First-principles data

Crystal; Space group; Case; Theory; Remark; Result; expt.
Li2ZnGeTe2Se2; P1; -; vdW-DF-C09; -; calculated lowest direct band-gap energy E_dir 1.314 eV; -
Rb2CdF2Cl2; I4/mmm; at 4.5 GPa; DD-RSH-CAM+SOC; -; calculated lowest direct band-gap energy E_dir 8.191 eV; -
RbCu3O2; P-3m1; -; AM05; -; calculated lowest direct band-gap energy E_dir 1.454 eV; -
RbKBaSrI6; R3; -; WC; -; calculated lowest direct band-gap energy E_dir 4.089 eV; -
Li2YBiTe4; P2/m; -; v2-sregTM; -; calculated lowest direct band-gap energy E_dir 1.702 eV; -
Hf3PtSe8; P-3m1; -; HSEsol+SOC; -; calculated lowest direct band-gap energy E_dir 1.592 eV; -
IrBiS; Pca21; on the lattice of IrSbS; HSE06 hybrid DFT; -; calculated lowest direct band-gap energy E_dir 1.679 eV; -
ordered In0.5Al0.5N; R-3m; -; PBEsol+D3(BJ); -; calculated lowest direct band-gap energy E_dir 2.432 eV; In0.5Al0.5N (alloy, wurtzite, P63mc): optical gap 2.56 eV (film, sputtered on sapphire, degenerate n-type 10^20-10^21 cm-3, Burstein-Moss shifted)
NaSbW2O8; I-4; -; MS-B86bl; -; calculated lowest direct band-gap energy E_dir 2.913 eV; -
anatase HfO2; -; -1% strain applied along the [001] axis; HSE06 hybrid DFT; -; calculated lowest direct band-gap energy E_dir 6.330 eV; unstrained HfO2 (monoclinic, P21/c): smallest direct gap 5.61 eV (powder, 300 K, diffuse reflectance)
AgIn2AlF6; Fm-3m; -; MS2; -; calculated lowest direct band-gap energy E_dir 2.877 eV; -
double perovskite Ba2ScSbO6; -; (001) biaxial strain, ε = +1.5%; r²SCANh+SOC; -; calculated lowest direct band-gap energy E_dir 4.992 eV; unstrained Ba2ScSbO6 (Fm-3m): band gap 4.2 eV (powder, diffuse reflectance)
Al5AsSb4; R3m; -2.4% biaxial strain in the (0001) plane; SCAN; -; calculated lowest direct band-gap energy E_dir 0.820 eV; -
Zn2SnGeO6; R3; -; evGW0@r²SCAN; -; calculated lowest direct band-gap energy E_dir 4.420 eV; -
CdZn3Se3Te; Pmm2; +1.2% uniaxial strain along [010]; HISS+SOC; -; "calculated lowest direct band-gap energy E_dir 1.949 eV; total energy per atom referenced to zero strain 0.811 meV per atom; uniaxial stress (tension positive) 0.845 GPa"; -
KClF2; C2/m; -; r²SCAN0; -; calculated lowest direct band-gap energy E_dir 6.538 eV; -
CsYS2; P63/mmc; -; LDA+U+SOC; -; calculated lowest direct band-gap energy E_dir 2.490 eV; -
Cs2Ag2SeTe; P-6m2; lattice fixed to that of Rb2Ag2SeTe; HISS; -; calculated lowest direct band-gap energy E_dir 1.458 eV; -
Mg2CdZnO4; P-4m2; 6 GPa; DFT (PBEsol); -; calculated lowest direct band-gap energy E_dir 1.391 eV; -
ordered Ga0.25Al0.75N; P-4m2; -; GW (G0W0@r²SCAN); -; calculated lowest direct band-gap energy E_dir 4.886 eV; Ga0.25Al0.75N (alloy, P63mc): band gap 5.2 eV (film, doped, 295 K, photoluminescence)
Al5PAs2Sb2; R3m; -; rev-vdW-DF2; -; calculated lowest direct band-gap energy E_dir 0.589 eV; -
Na2Li2PtO4; C2/m; -; HSE06 hybrid DFT; -; calculated lowest direct band-gap energy E_dir 3.507 eV; -
Cd4SSeTe2; Cm; -; r2SCAN meta-GGA; -; calculated lowest direct band-gap energy E_dir 0.557 eV; -
cubic GeTe; -; -; SCAN; doubtful: the gap is so narrow that the bands may be crossed or inverted; calculated lowest direct band-gap energy E_dir 0.088 eV; -